DFT results

Hg4SSe3 (P3m1, #156) / AM05 / shear modulus (Hill average): 12.61 GPa / Young's modulus (Hill average): 35.07 GPa / elastic constant C11: 71.85 GPa / elastic constant C12: 48.67 GPa / elastic constant C13: 39.89 GPa / elastic constant C33: 79.26 GPa
Sr2HfTiO6 (Amm2, #38) / r2SCAN meta-GGA / electron effective mass: 1.93 electron masses
rock-salt BaS (Fm-3m) / PW91 / calculated smallest direct gap: 2.288 eV; vs measured: smallest direct gap 3.94 eV (NaCl type, single crystal, 2 K, direct gap at X point)
HfSnSeS3, sheet / revPBE / electron effective mass: 0.34 electron masses
CaNbO2S (P4/mmm, #123), on the lattice of SrNbO2S / DFT (PBE) / elastic constant C33: 188.7 GPa / elastic constant C44: 24.46 GPa / Poisson's ratio (Hill average): 0.297
LiSbO2 (R-3m) / MACE-MPA-0 (machine-learned potential) / bulk modulus: 80 GPa
Pd2Ni2SiGe3 (Pm), +3% biaxial strain in the (001) plane / DFT (PBE) / density of states within about 0.2 eV of the Fermi level: 0.298 states/eV per atom
BaZnSeTe (R3m) / DFT (PBE) / volume: 30 Å³ per atom
MnCo (Pm-3m, #221) / DFT (PBEsol) / density: 8.463 g/cm³ / mean distance to the nearest neighbour: 2.439 Å / lattice constant a: 2.817 Å / mean distance from the Mn site to its 8 nearest neighbours: 2.439 Å
GeBi4Te7 (P-3m1, #164) / HSE06 hybrid DFT / calculated band gap: 0.7 eV; vs measured: band gap 0.21 eV (powder, temperature dependence of resistivity in the intrinsic region)
CoCu (Cm) / SevenNet-l3i5 (machine-learned potential) / formation energy: 0.1 eV per atom
PbTi2SnO6 (P4/mmm, #123) / DFT (PBEsol) / formation energy: -2.3 eV per atom
Rb4HgP2 (R-3m, #166) / DFT (PBEsol) / electron effective mass: 0.28 electron masses
SnGe9 (Cm, #8) / PET-OMAD-S (machine-learned potential) / elastic Debye temperature: 290.9 K
Ti2SiTe6 (C2/m, #12), +2% biaxial strain in the (001) plane, other dimensions held / PBE+D3(BJ) / density of states within about 0.2 eV of the Fermi level: 0.466 states/eV per atom / mean in-plane stress, positive in tension: 2.077 GPa
AlBN2 (Pmmn, #59), at 2 GPa / rev-vdW-DF2 / calculated smallest direct gap: 3.764 eV
Mg2TiO4 (Fd-3m), on the lattice of Mg2SiO4 / HSE06 hybrid DFT / calculated smallest direct gap: 6.677 eV
low quartz (SiO2), +1% biaxial strain in the (0001) plane / DFT (PBE) (remark: without LO-TO splitting) / highest zone-center phonon: 1140 cm⁻¹; vs measured: unstrained SiO2 (P3221): highest zone-centre phonon 1157 cm⁻¹ (1.5 K, infrared reflectivity fit)
berndtite (SnS2) (P-3m1, #164), -0.8% biaxial strain in the (0001) plane / HSE06 hybrid DFT / calculated smallest direct gap: 2.626 eV; vs measured: unstrained SnS2 (CdI2 type, P-3m1): smallest direct gap 2.88 eV (single crystal, forbidden direct transitions, optical absorption)
4H-SiC (P63mc), started as P63mc (form 1) / GFN1-xTB (tight binding) / volume: 11 Å³ per atom; vs measured: SiC (R3m): volume 10.36 Å³/atom (diffraction)
HgSiNP (P3m1, #156), +0.75% uniaxial strain along [11-20] / DFT (PBE) / lattice constant a: 3.639 Å / lattice constant c: 6.185 Å / density: 6.375 g/cm³ / mean distance to the nearest neighbour: 2.003 Å / shortest distance from N to its first shell of neighbours: 1.678 Å / longest distance from N to its first shell of neighbours: 1.678 Å
BiSbSe3, two-dimensional (2D) nanosheet, +2% uniaxial strain along a shortest lattice vector, other dimensions held / DFT (PBEsol) / energy relative to the unstrained cell: 2.199 meV/atom / uniaxial stress, positive in tension: 1.340 N/m
NbS (P-6m2, #187) / MS2 / density of states within about 0.2 eV of the Fermi level: 0.626 states/eV per atom / mean Fermi velocity: 5.832 10⁵ m/s
InS (P63/mmc, #194) / LAK (remark: doubtful: it includes the strain energy of another functional's geometry) / energy relative to the Pnnm structure: 290.0 meV/atom